DFT results

| compound | symmetry | case | functional | remark | result | measured |
|---|---|---|---|---|---|---|
| tantalum pentoxide (Ta2O5) | Cmmm | biaxially strained by -0.5% in the (100) plane | r²SCAN+rVV10 | - | harmonic mean of the directional hole effective masses 2.056 m_e; E_strained − E_unstrained 1.249 meV/atom; average in-plane stress (tensile positive) -2.614 GPa | - |
| HfTiB2 | P21/m | biaxially strained by +1% in the (001) plane | PBE | - | V/N 12.1 Å3/atom | - |
| MgLu2C2 | P-3m1 | - | PET-OMAD-S (machine-learned potential) | - | formation energy 0.05 eV atom⁻¹ | - |
| In4TeSeS2 | - | two-dimensional (2D) nanosheet | LDA | - | calculated energy gap 1.33 eV | - |
| CuRhAs | P-62m | - | LAK | - | density of states within about 0.2 eV of the Fermi energy 0.384 states/eV per atom | - |
| NaCdSb | Pnma | - | MACE-MPA-0 (machine-learned potential) | - | V/N 27.5 Å3/atom | - |
| BaPbTiSnO6 | Ama2 | - | HSEsol | doubtful: it includes the strain energy of another functional's geometry | energy per atom referenced to the Imm2 atomic arrangement 2.049 meV/atom | - |
| 6H-silicon carbide | P63mc | - | SevenNet-l3i5 (machine-learned potential) | - | V/N 10.5 Å3/atom | volume 10.36 Å³/atom (6-layer polytype, diffraction) |